Simulation summary

Q: What does LDA give for O6SeW [P6/mmm]?
A: The a is 7.163 angstrom, the lattice parameter c is 7.331 angstrom, the mass density is 5.487 g/cm³ and the average nearest-neighbor distance is 1.838 angstrom.

Q: What does PBE give for lanthanum lutetium aluminum oxide (LaLuAl2O6) [I-42m] (at p = 1.5 GPa)?
A: The a is 5.290 angstrom, the lattice parameter c is 7.565 angstrom, the mass density is 7.277 g/cm³, the average nearest-neighbor distance is 2.002 angstrom, the shortest O nearest-neighbour distance is 1.891 angstrom and the longest center-to-vertex distance in the O coordination polyhedron is 1.918 angstrom.

Q: What does PBEsol give for nickel magnesium germanide (Ni4MgGe) [P-6m2]?
A: The a is 4.046 angstrom, the lattice parameter c is 4.965 angstrom, the mass density is 7.825 g/cm³, the average nearest-neighbor distance is 2.374 angstrom, the shortest Mg nearest-neighbour distance is 2.336 angstrom and the longest center-to-vertex distance in the Mg coordination polyhedron is 2.653 angstrom.

Q: What does PBEsol give for 3R-copper indium oxide (-0.5% equibiaxial strain in (10-10))?
A: The a is 3.319 angstrom, the lattice parameter c is 17.22 angstrom, the mass density is 6.412 g/cm³, the average nearest-neighbor distance is 1.908 angstrom, the shortest O nearest-neighbour distance is 1.818 angstrom and the longest center-to-vertex distance in the O coordination polyhedron is 1.818 angstrom.
Experiment gives unstrained CuInO2 (3-layer polytype, R-3m) a = 3.29, c = 17.39 Å (powder).

Q: What does PBE give for In2MnFeO6 [P-6m2]?
A: The a is 3.392 angstrom, the lattice parameter c is 12.19 angstrom, the mass density is 5.967 g/cm³, the average nearest-neighbor distance is 2.018 angstrom, the shortest O nearest-neighbour distance is 1.921 angstrom and the longest center-to-vertex distance in the O coordination polyhedron is 2.203 angstrom.

Task: estimate the PBEsol result for Cu2O4Si [I4_1/amd] (-1.5% uniaxial strain parallel to [001]).
Answer: a 5.408 angstrom, lattice parameter c 9.998 angstrom, mass density 4.978 g/cm³, average nearest-neighbor distance 1.728 angstrom, shortest O nearest-neighbour distance 1.648 angstrom and longest center-to-vertex distance in the O coordination polyhedron 1.648 angstrom

Task: estimate the PBE+D3(BJ) result for vanadium tin sulfide (VSnS4) [P-3m1].
Answer: a 3.473 angstrom, lattice parameter c 11.26 angstrom, mass density 4.204 g/cm³ and average nearest-neighbor distance 2.470 angstrom

Q: What does PBEsol give for a sheet of PdTa2S4Se2?
A: The a is 3.268 angstrom, the unit-cell edge length b is 18.23 angstrom, the average nearest-neighbor distance is 2.420 angstrom and the vertical distance between the top and bottom atoms is 3.811 angstrom.

Q: What does rev-vdW-DF2 give for Al2Ge2Te5 [P-3m1]?
A: The a is 4.100 angstrom, the lattice parameter c is 16.84 angstrom, the mass density is 5.671 g/cm³ and the average nearest-neighbor distance is 2.854 angstrom.

Task: estimate the PBEsol result for ruthenium antimonide (Ru3Sb4) [C2/m] (+2.25% uniaxial strain parallel to [010]).
Answer: a 12.40 angstrom, unit-cell edge length b 4.194 angstrom, lattice parameter c 5.462 angstrom, mass density 9.555 g/cm³, average nearest-neighbor distance 2.639 angstrom and shortest Sb nearest-neighbour distance 2.588 angstrom

Q: What does PBE give for ZrO2 [Pca21] (+3% uniaxial strain along [010])?
A: The a is 5.279 angstrom, the unit-cell edge length b is 5.256 angstrom, the lattice parameter c is 5.092 angstrom, the mass density is 5.792 g/cm³, the average nearest-neighbor distance is 2.099 angstrom and the shortest Zr nearest-neighbour distance is 2.075 angstrom.
Measurements on ZrO2 (Pca21) find a = 5.26, b = 5.068, c = 5.077 Å (diffraction, on the paper's own axes). Measurements on unstrained ZrO2 (monoclinic, P21/c) find a density of 5.65 g/cm³.

Task: estimate the PBE result for cubic perovskite calcium stannate [Pm-3m].
Answer: a 4.066 angstrom, mass density 5.107 g/cm³ and average nearest-neighbor distance 2.202 angstrom
In the lab, it shows a = 3.945 Å (diffraction). In the lab, CaSnO3 (perovskite type, Pnma) shows a density of 5.572 g/cm³ (X-ray cell volume).

Task: estimate the PBE result for ordered Ge0.5SiSn0.5C [Cm].
Answer: a 11.51 angstrom, unit-cell edge length b 3.485 angstrom, lattice parameter c 5.102 angstrom, mass density 4.844 g/cm³, average nearest-neighbor distance 2.036 angstrom and conventional-cell β 114.5 °

Task: estimate the r2SCAN+D3(BJ) result for PtSeTe [P3m1].
Answer: a 3.903 angstrom, lattice parameter c 5.098 angstrom, mass density 9.914 g/cm³, average nearest-neighbor distance 2.604 angstrom, shortest Se nearest-neighbour distance 2.583 angstrom and longest center-to-vertex distance in the Se coordination polyhedron 2.583 angstrom

Task: estimate the PBEsol result for cadmium manganese telluride (Cd2MnTe3) [Cm] (+2% uniaxial strain parallel to [010]).
Answer: a 7.697 angstrom, unit-cell edge length b 4.617 angstrom, lattice parameter c 10.94 angstrom, mass density 5.661 g/cm³, average nearest-neighbor distance 2.733 angstrom and shortest Cd nearest-neighbour distance 2.786 angstrom

Q: What does r²SCAN give for intermetallic WNi [P4/mmm] (-0.8% equibiaxial strain in (001))?
A: The a is 2.633 angstrom, the lattice parameter c is 3.765 angstrom, the mass density is 15.44 g/cm³, the average nearest-neighbor distance is 2.633 angstrom, the shortest Ni nearest-neighbour distance is 2.633 angstrom and the longest center-to-vertex distance in the Ni coordination polyhedron is 2.647 angstrom.